Calculated properties

Q: What does HSE06 hybrid DFT give for Ag1 Cu1 Ge1 Se3 (Cc, No. 9)?
A: The cell volume per atom is 24 A^3/atom.

Q: What does revTPSS give for Co3 Fe2 Mn1 (P4/mmm, No. 123)?
A: The cell volume per atom is 11 A^3/atom.

Task: estimate the r2SCAN+U result for Ni4 O12 P3 (I-42d, No. 122).
Answer: cell volume per atom 10 A^3/atom

Task: estimate the r2SCAN meta-GGA result for Ga1 Gd2 O7 Sb1 (Imma, No. 74).
Answer: cell volume per atom 12 A^3/atom

Q: What does r2SCAN+rVV10 give for Ac2 Pt1 Se1 (R-3m, No. 166)?
A: The cell volume per atom is 31 A^3/atom.

Q: What does r2SCAN meta-GGA give for Mn3 Si2 V3 (R32, No. 155)?
A: The cell volume per atom is 12 A^3/atom.

Q: What does r2SCAN meta-GGA give for In1 Nb2 S4 (Imm2, No. 44)?
A: The cell volume per atom is 22 A^3/atom.

Q: What does r2SCAN meta-GGA give for Sc5As4S (Immm)?
A: The cell volume per atom is 20 A^3/atom.

Q: What does r2SCAN+rVV10 give for chalcopyrite BeSiAs2?
A: The cell volume per atom is 19 A^3/atom.

Q: What does r2SCAN+rVV10 give for Hg1 Pb2 Sb2 (I4/mmm, No. 139)?
A: The cell volume per atom is 35 A^3/atom.

Q: What does HSE06 hybrid DFT give for Ge1 La2 Mg1 O6 (P2_1/c, No. 14)?
A: The cell volume per atom is 12 A^3/atom.

Q: What does r2SCAN+rVV10 give for Sn2Te2Se (R-3m)?
A: The cell volume per atom is 30 A^3/atom.

Task: estimate the r2SCAN+U result for Ni1 O8 Ta2 Zn2 (C2/c, No. 15).
Answer: cell volume per atom 11 A^3/atom

When PbSe (Fm-3m) is measured, the volume is 28.67 Å³/atom (298 K, diffraction).
Q: What does HSE06+D3 give for rock-salt PbSe (Fm-3m)?
A: The cell volume per atom is 28 A^3/atom.

Q: What does r2SCAN+rVV10 give for Ag2 Hg1 Se2 (P2_1/c, No. 14)?
A: The cell volume per atom is 22 A^3/atom.

Task: estimate the r2SCANh result for Cu2 Mg1 S2 Se2 Si1 (C2, No. 5).
Answer: cell volume per atom 20 A^3/atom